| Formula | Symmetry | Case | Functional | Remark | Calculated minimum direct band gap [eV] | lab value |
|---|---|---|---|---|---|---|
| Pb2TeS | P4/mmm | - | r²SCAN | doubtful: the gap is so narrow that the bands may be crossed or inverted | 0.097 | - |
| bismuth oxyselenide | I4/mmm | - | HSEsol | - | 1.991 | - |
| Hg3STe2 | P3m1 | (11-20)-oriented surface, 8.9 Å film | HSE06+D3(BJ) | doubtful: the cells may differ in a second way, such as a distortion that only some of them made, so their differences needn't come from the stated change | 1.361 | - |
| wurtzite zinc oxide | P6_3mc | (10-10)-oriented surface, 8.4 Å film | PW91 | - | 1.078 | bulk ZnO (P63mc): band gap = 3.2 eV (bulk) |
| In2Ga3N2As3 | Imm2 | (100)-oriented surface, 7.8 Å film | LDA | doubtful: the gap is so narrow that the bands may be crossed or inverted | 0.129 | - |
| copper(I) sulfide | - | (001) surface slab, about 8 Å thick, with Au for the outermost Cu | HSE | - | 1.944 | - |
| monoclinic As2Se3 | P21/c | sheet, 2 layers | PBE0@PBE | - | 3.218 | bulk As2Se3 (phase not stated): smallest direct gap = 2.2 eV (single crystal, optical absorption and photoconduction) |
| orthorhombic germanium selenide | - | 2D sheet, 1 layer | GGA-PBEsol | - | 1.080 | GeSe (Pnma): smallest direct gap = 1.52 eV (nanostructure, 4 layers, diffuse reflectance) |
| 2H-aluminum phosphide | - | (10-10)-oriented surface, 13.4 Å film | HSE06@PBE | - | 2.700 | bulk AlP (F-43m): smallest direct gap = 3.62 eV (experimental value from Madelung's handbook) |
| silicon-III | - | (110)-oriented surface, 4.7 Å film, hydrogen-capped | r²SCAN | - | 2.426 | bulk Si (Ia-3): band gap = 0.03 eV (far-infrared transmission) |
| Hg2SSe | P3m1 | (11-20)-oriented surface, 8.7 Å film | LDA | - | 0.761 | - |
| Hf2TiS6 | C2/m | 2D sheet, 2 layers | rev-vdW-DF2 | - | 0.537 | - |
| SrCaPBr | P4/mmm | (110)-oriented surface, 9.2 Å film | GGA-PBE | - | 0.862 | - |
| CsCl | - | (110) film, about 8 Å thick | PBE0@PBE | - | 6.320 | - |
| MgZn2S3 | P3m1 | - | GGA-PBEsol | - | 2.251 | - |
| Bi2Sb2Se3Te3 | Cm | - | PBE0@PBE | - | 1.298 | - |
| BN | P-6m2 | sheet, 3 layers | LDA | - | 4.423 | BN (hexagonal (h-BN), P63/mmc): smallest direct gap = 6.4 eV (film, 300 K, photocurrent spectroscopy) |
| AlGaO3 | R3c | (11-20)-oriented surface, 9.7 Å film | r²SCAN | - | 2.987 | AlGaO3 (alloy, R-3c): band gap = 6.45 eV (film, XPS energy-loss onset) |
| gallium(III) sulfide | R-3 | (11-20)-oriented surface, 6.2 Å film | r²SCAN+rVV10 | doubtful: the cells may differ in a second way, such as a distortion that only some of them made, so their differences needn't come from the stated change | 2.692 | bulk Ga2S3 (Cc): band gap = 3.2 eV |
| ilmenite-type LiNbO3 | R-3 | (11-20) surface, 10.4 Å film | HSE06@PBE | - | 5.744 | bulk LiNbO3 (R3c): smallest direct gap = 4.3 eV (single crystal, 298 K, direct transition) |
| zincblende cadmium telluride | F-43m | (110)-oriented surface, 11.7 Å film | HSE06@PBE | - | 1.897 | CdTe (F-43m): band gap = 1.4 eV (p-type electrode) |
| Ge2CO2 | I-4m2 | 2D sheet, 5 layers | HSE06@PBE | - | 2.797 | - |
| alpha-quartz germanium dioxide | P3_221 | (0001)-oriented surface, 9.5 Å film | TPSS | - | 3.956 | bulk GeO2 (hexagonal, quartz type, P3121): band gap = 6.6 eV |
| stishovite (silica) | P4_2/mnm | (110)-oriented surface, 15.0 Å film | RPBE | - | 3.759 | bulk SiO2 (P42/mnm): optical gap = 8.75 eV (single crystal, 290 K, optical absorption threshold) |
| Cd4S3Se | P3m1 | (11-20)-oriented surface, 10.6 Å film | r²SCAN | - | 1.958 | - |
| cubic magnesium silicide | - | - | HSE06@PBE | - | 2.572 | smallest direct gap = 2.27 eV (antifluorite, E0 transition at k = 0, tentative assignment, electroreflectance) |
| InGa2P2As | Imm2 | - | BLYP | - | 0.466 | - |
| NaAlO2 | Pna21 | - | HSE06@PBE | - | 5.474 | - |
| hafnium oxide | Pca2_1 | (100)-oriented surface, 5.2 Å film | GGA-PBE | - | 4.066 | bulk HfO2 (phase not stated): smallest direct gap = 5.9 eV |
| WMoO6 | Pm | - | LDA | - | 2.317 | - |
| AuAlO2 | R-3m | (11-20)-oriented surface, 8.7 Å film | GGA-PBE | - | 0.740 | - |
| lithium nitride hydride | I4_1/a | (001)-oriented surface, 7.4 Å film | GGA-PBEsol | - | 1.229 | - |